First-principles data

* NiRuW2 (space group Pmm2), uniaxial [001] strain of +2%: r²SCAN (remark: without LO-TO splitting) highest zone-center phonon frequency 239 cm⁻¹
* CuRu4Nb3 (space group I4/mmm): HSE (remark: without LO-TO splitting) highest zone-center phonon frequency 288 cm⁻¹
* Al3Fe4 (space group I4/mmm), uniaxial [001] strain of +3%: MEAM (force field) (remark: without LO-TO splitting) highest zone-center phonon frequency 355 cm⁻¹
* Ca3SiO5 (space group P-43m): rigid-ion Morse (force field) (remark: without LO-TO splitting) highest zone-center phonon frequency 949 cm⁻¹
* Pd4TaW (space group P4/mmm): EAM (force field) (remark: doubtful: it relaxed to a cell whose proportions differ from the given one's by over 8%; without LO-TO splitting) highest zone-center phonon frequency 184 cm⁻¹
* AlAg8 (space group I4/mmm), under biaxial strain of +3% in the (110) plane: EAM (force field) (remark: without LO-TO splitting) highest zone-center phonon frequency 222 cm⁻¹
* Fr2CdH4 (space group I4/mmm), on the lattice of Fr2MgH4: SOGGA (remark: without LO-TO splitting) highest zone-center phonon frequency 1072 cm⁻¹
* In2AlGaSbAs3 (space group Cm): SevenNet-0+D3(BJ) (machine-learned potential) (remark: without LO-TO splitting) highest zone-center phonon frequency 302 cm⁻¹
* delafossite AlAgO2 (space group R-3m), under biaxial strain of -0.8% in the (0001) plane: r²SCAN (remark: without LO-TO splitting) highest zone-center phonon frequency 719 cm⁻¹ [experimental value: unstrained AlAgO2 (3-layer polytype, R-3m): highest zone-centre phonon 711 cm⁻¹ (powder, Raman)]
* Pb4SiGe3 (space group P3m1), using the Sn4SiGe3 cell parameters: r²SCAN (remark: without LO-TO splitting) highest zone-center phonon frequency 376 cm⁻¹
* Ni2Mo3 (space group C2/m): r²SCAN (remark: without LO-TO splitting) highest zone-center phonon frequency 274 cm⁻¹
* CdZn3Cu2Ru2 (space group Fmmm), under biaxial strain of +2% in the (001) plane: SevenNet-0 (machine-learned potential) (remark: without LO-TO splitting) highest zone-center phonon frequency 231 cm⁻¹
* Co4NiTi (space group F-43m): EAM (force field) (remark: without LO-TO splitting) highest zone-center phonon frequency 451 cm⁻¹
* CoTlCl3 (space group P6_3/mmc), under biaxial strain of -1.6% in the (10-10) plane: r²SCAN (remark: doubtful: the cells may be in different spin or electronic states, so their differences needn't come from the stated change; without LO-TO splitting) highest zone-center phonon frequency 293 cm⁻¹
* Sn2ZnBeAs4 (space group I-4): r²SCAN (remark: without LO-TO splitting) highest zone-center phonon frequency 497 cm⁻¹
* Ba3Y4O9 (space group R-3): r²SCAN (remark: without LO-TO splitting) highest zone-center phonon frequency 683 cm⁻¹
* Y3Se2SF3 (space group R32): GGA-PBEsol (remark: without LO-TO splitting) highest zone-center phonon frequency 366 cm⁻¹
* In2Sr2O5 (space group I-42m): r2SCAN+D4 (remark: without LO-TO splitting) highest zone-center phonon frequency 669 cm⁻¹
* Cu2CdBaP2 (space group P-3m1): HSE (remark: without LO-TO splitting) highest zone-center phonon frequency 244 cm⁻¹
* Mg2C3 (space group C2/m): HSE (remark: without LO-TO splitting) highest zone-center phonon frequency 1745 cm⁻¹
* AuW5 (space group Cmmm), using the Ta5Au cell parameters: HSE (remark: without LO-TO splitting) highest zone-center phonon frequency 171 cm⁻¹
* Rh3Ru (space group I4/mmm): HSE (remark: without LO-TO splitting) highest zone-center phonon frequency 225 cm⁻¹
* Cu3Au-type Mn3Ge, uniaxial [001] strain of -2.4%: r²SCAN (remark: without LO-TO splitting) highest zone-center phonon frequency 277 cm⁻¹
* Al3In3N2Sb4 (space group P3m1): GGA-PBEsol (remark: without LO-TO splitting) highest zone-center phonon frequency 668 cm⁻¹